First-principles data

According to GGA-PBEsol, AlCeSrO₄ (space group I4mm) (remark: without LO-TO splitting) has a highest zone-center phonon of 714 cm-1.
At the GGA-PBEsol level, Mn2GaAlIn2 (space group P4mm) (remark: not the ground state) shows a density of states within about 0.2 eV of the Fermi level of 0.534 states/eV per atom, a spin polarisation near the Fermi level of -38.36 % and a largest spin moment on one atom of 2.235 μB.
According to MACE-MPA-0 (machine-learned potential), TiSnSr₂O₆ (space group Pmm2) has a volume of 13.1 Å³/atom.
At the GGA-PBEsol level, Zn₂MnLa (space group P4/mmm) (-3% uniaxial strain along [100]) shows a density of states within about 0.2 eV of the Fermi level of 0.781 states/eV per atom, a spin polarisation near the Fermi level of -10.26 %, a largest spin moment on one atom of 3.305 μB, an energy relative to the unstrained cell of 1.339 meV/atom and a uniaxial stress, positive in tension of -0.861 GPa.
According to LDA, MgCl₂ (space group Fm-3m) (remark: doubtful: it includes the strain energy of another functional's geometry) has an energy relative to the octahedral (1T) structure of 288.2 meV/atom.
At the GGA-PBEsol level, BaCaHf2O6 (space group P4/mmm) shows an electron effective mass of 0.47 m_e.
At the RPBE level, RuSi₂ (space group Fm-3m) shows a volume of 15.5 Å³/atom.
According to SCAN, ZrPbO₂Se (space group P4/mmm) has a formation energy of -2.05 eV/atom.
At the r²SCAN+D3(BJ) level, GaB2N3 (space group R32) shows a density of 3.428 g/cm³, a mean distance to the nearest neighbour of 1.532 Å, a lattice constant a of 4.710 Å, a lattice constant c of 20.17 Å and a mean distance from the Ga site to its 3 nearest neighbours of 1.737 Å.
According to MACE-MPA-0 (machine-learned potential), TlSbSn₂O₆ (space group Amm2) has a volume of 14.5 Å³/atom.
According to GGA-PBE, CuO (space group P4₂/mmc) has a lowest optical phonon at the zone centre (negative if imaginary) of 175.8 cm⁻¹.
At the GGA-PBE level, GaCuSeTe (space group Cc) (+1% biaxial strain in the (100) plane) (remark: doubtful: the gap is so narrow that the bands may be crossed or inverted) shows a calculated smallest direct gap of 0.089 eV. Measurements on GaCuSeTe (I-42d) find a band gap of 1.5 eV (film, optical transmittance and reflectance).
At the GFN1-xTB (tight binding) level, SnSi₅Ge₆ (space group Pmm2) shows a calculated smallest direct gap of 0.299 eV.
At the SCAN level, TiNaNBr (space group R3m) (+3% biaxial strain in the (0001) plane, other dimensions held) (remark: doubtful) shows a density of states within about 0.2 eV of the Fermi level of 0.207 states/eV per atom and a spin polarisation near the Fermi level of 99.76 %.
At the rigid-ion Morse (force field) level, CoMgO₂ (space group Cm) (-1% biaxial strain in the (100) plane) shows a volume of 11.9 Å³/atom.
At the MACE-MPA-0 (machine-learned potential) level, ordered Zr₀.₅Ti₀.₅Si (space group Pmmm) shows a shear modulus (Hill average) of 40.44 GPa and a Young's modulus (Hill average) of 108.6 GPa.